Calculated properties

1. SrPdGa₃ (Cmcm): DFT-r2SCAN plasma energy in r2SCAN 4.10 eV, resistivity at 300 K of a square wire 8 nm wide in r2SCAN 38.7 μΩ cm, phonon-limited resistivity at 77 K by Ziman's formula in r2SCAN 3.91 μΩ cm, rise of the phonon-limited resistivity with temperature at 300 K in r2SCAN 0.353 % per K, Drude lifetime of the electrons at 300 K in r2SCAN 13.3 fs, ratio of the highest to the lowest resistivity by direction in r2SCAN 1.41
2. RbIn₄ (I4/mmm): DFT-r2SCAN plasma energy in r2SCAN 4.58 eV, resistivity at 300 K of a square wire 8 nm wide in r2SCAN 38.4 μΩ cm, phonon-limited resistivity at 77 K by Ziman's formula in r2SCAN 5.13 μΩ cm, rise of the phonon-limited resistivity with temperature at 300 K in r2SCAN 0.34 % per K, Drude lifetime of the electrons at 300 K 10.1 fs, ratio of the highest to the lowest resistivity by direction in r2SCAN 3.53
3. HfZrAu₂Ga₂ (P6̄m2): DFT-r2SCAN plasma energy in r2SCAN 2.23 eV, resistivity at 300 K of a square wire 8 nm wide in r2SCAN 105.8 μΩ cm, phonon-limited resistivity at 77 K by Ziman's formula in r2SCAN 10.37 μΩ cm, rise of the phonon-limited resistivity with temperature at 300 K in r2SCAN 0.35 % per K, Drude lifetime of the electrons at 300 K in r2SCAN 18.2 fs, ratio of the highest to the lowest resistivity by direction 2.13
4. MgAg2In (Fm-3m): DFT-r2SCAN plasma energy in r2SCAN 7.72 eV, resistivity at 300 K of a square wire 8 nm wide in r2SCAN 20.4 μΩ cm, phonon-limited resistivity at 77 K by Ziman's formula in r2SCAN 1.31 μΩ cm, rise of the phonon-limited resistivity with temperature at 300 K in r2SCAN 0.34 % per K, Drude lifetime of the electrons at 300 K in r2SCAN 13.5 fs, ratio of the highest to the lowest resistivity by direction in r2SCAN 1
5. half-Heusler MgCuBi (F4̄3m): DFT-r2SCAN plasma energy in r2SCAN 3.29 eV, resistivity at 300 K of a square wire 8 nm wide in r2SCAN 47.2 μΩ cm, phonon-limited resistivity at 77 K by Ziman's formula in r2SCAN 3.43 μΩ cm, rise of the phonon-limited resistivity with temperature at 300 K in r2SCAN 0.35 % per K, Drude lifetime of the electrons at 300 K in r2SCAN 25.5 fs, ratio of the highest to the lowest resistivity by direction in r2SCAN 1
6. Zr₂ZnAl₃ (R3̄m): DFT-r2SCAN plasma energy in r2SCAN 2.75 eV, resistivity at 300 K of a square wire 8 nm wide in r2SCAN 44.9 μΩ cm, phonon-limited resistivity at 77 K by Ziman's formula in r2SCAN 2.53 μΩ cm, rise of the phonon-limited resistivity with temperature at 300 K in r2SCAN 0.38 % per K, Drude lifetime of the electrons at 300 K in r2SCAN 29.6 fs, ratio of the highest to the lowest resistivity by direction in r2SCAN 1.07
7. Rh₃In₂S₂ shandite: DFT-r2SCAN plasma energy in r2SCAN 3.05 eV, resistivity at 300 K of a square wire 8 nm wide in r2SCAN 73.6 μΩ cm, phonon-limited resistivity at 77 K by Ziman's formula in r2SCAN 10.08 μΩ cm, rise of the phonon-limited resistivity with temperature at 300 K in r2SCAN 0.36 % per K, Drude lifetime of the electrons at 300 K in r2SCAN 9.0 fs, ratio of the highest to the lowest resistivity by direction in r2SCAN 1.12
8. YbAu₂In (Fm3̄m): DFT-r2SCAN plasma energy in r2SCAN 5.62 eV, resistivity at 300 K of a square wire 8 nm wide in r2SCAN 27.6 μΩ cm, phonon-limited resistivity at 77 K by Ziman's formula in r2SCAN 4.11 μΩ cm, rise of the phonon-limited resistivity with temperature at 300 K in r2SCAN 0.34 % per K, Drude lifetime of the electrons at 300 K 8.9 fs, ratio of the highest to the lowest resistivity by direction in r2SCAN 1
9. ScAu2 (I4/mmm): DFT-r2SCAN plasma energy in r2SCAN 4.62 eV, resistivity at 300 K of a square wire 8 nm wide in r2SCAN 23.6 μΩ cm, phonon-limited resistivity at 77 K by Ziman's formula in r2SCAN 1.89 μΩ cm, rise of the phonon-limited resistivity with temperature at 300 K in r2SCAN 0.35 % per K, Drude lifetime of the electrons at 300 K in r2SCAN 22.7 fs, ratio of the highest to the lowest resistivity by direction 1.17
10. delta-yttrium(II) hydride: DFT-r2SCAN plasma energy in r2SCAN 4.75 eV, resistivity at 300 K of a square wire 8 nm wide in r2SCAN 26.8 μΩ cm, phonon-limited resistivity at 77 K by Ziman's formula in r2SCAN 2.08 μΩ cm, rise of the phonon-limited resistivity with temperature at 300 K in r2SCAN 0.41 % per K, Drude lifetime of the electrons at 300 K 13.6 fs, ratio of the highest to the lowest resistivity by direction in r2SCAN 1; vs expt.: YH2 (Fm-3m): plasma energy = 4.45 eV (film, ellipsometry)
11. Pd₂CuZn (P4/mmm): DFT-r2SCAN plasma energy in r2SCAN 5.76 eV, resistivity at 300 K of a square wire 8 nm wide in r2SCAN 29.3 μΩ cm, phonon-limited resistivity at 77 K by Ziman's formula in r2SCAN 0.53 μΩ cm, Drude lifetime of the electrons at 300 K in r2SCAN 48.8 fs, ratio of the highest to the lowest resistivity by direction in r2SCAN 1.1, phonon-limited resistivity at 300 K along the best direction in r2SCAN 2.93 μΩ cm
12. MgCu2-type SrAl2 (Fd-3m): DFT-r2SCAN plasma energy in r2SCAN 5.35 eV, resistivity at 300 K of a square wire 8 nm wide in r2SCAN 36.3 μΩ cm, phonon-limited resistivity at 77 K by Ziman's formula in r2SCAN 2.20 μΩ cm, rise of the phonon-limited resistivity with temperature at 300 K in r2SCAN 0.374 % per K, Drude lifetime of the electrons at 300 K in r2SCAN 9.7 fs, ratio of the highest to the lowest resistivity by direction in r2SCAN 1
13. AcOsSi₃ (I4mm): DFT-r2SCAN plasma energy in r2SCAN 4.05 eV, resistivity at 300 K of a square wire 8 nm wide in r2SCAN 40.9 μΩ cm, phonon-limited resistivity at 77 K by Ziman's formula 4.86 μΩ cm, rise of the phonon-limited resistivity with temperature at 300 K in r2SCAN 0.38 % per K, Drude lifetime of the electrons at 300 K in r2SCAN 8.5 fs, ratio of the highest to the lowest resistivity by direction in r2SCAN 1.5
14. shandite (Ni₃Pb₂S₂): DFT-r2SCAN plasma energy in r2SCAN 2.00 eV, resistivity at 300 K of a square wire 8 nm wide in r2SCAN 141.1 μΩ cm, phonon-limited resistivity at 77 K by Ziman's formula in r2SCAN 17.55 μΩ cm, rise of the phonon-limited resistivity with temperature at 300 K in r2SCAN 0.35 % per K, Drude lifetime of the electrons at 300 K 13.6 fs, ratio of the highest to the lowest resistivity by direction in r2SCAN 1.29
15. BaAgPb (P6̄m2): DFT-r2SCAN plasma energy in r2SCAN 2.35 eV, resistivity at 300 K of a square wire 8 nm wide in r2SCAN 89.7 μΩ cm, phonon-limited resistivity at 77 K by Ziman's formula in r2SCAN 16.46 μΩ cm, rise of the phonon-limited resistivity with temperature at 300 K in r2SCAN 0.34 % per K, Drude lifetime of the electrons at 300 K 12.8 fs, ratio of the highest to the lowest resistivity by direction in r2SCAN 3.25
16. ThRhAl (P6̄2m): DFT-r2SCAN plasma energy in r2SCAN 3.27 eV, resistivity at 300 K of a square wire 8 nm wide in r2SCAN 39.8 μΩ cm, phonon-limited resistivity at 77 K by Ziman's formula in r2SCAN 8.59 μΩ cm, rise of the phonon-limited resistivity with temperature at 300 K 0.35 % per K, Drude lifetime of the electrons at 300 K in r2SCAN 10.1 fs, ratio of the highest to the lowest resistivity by direction in r2SCAN 2.06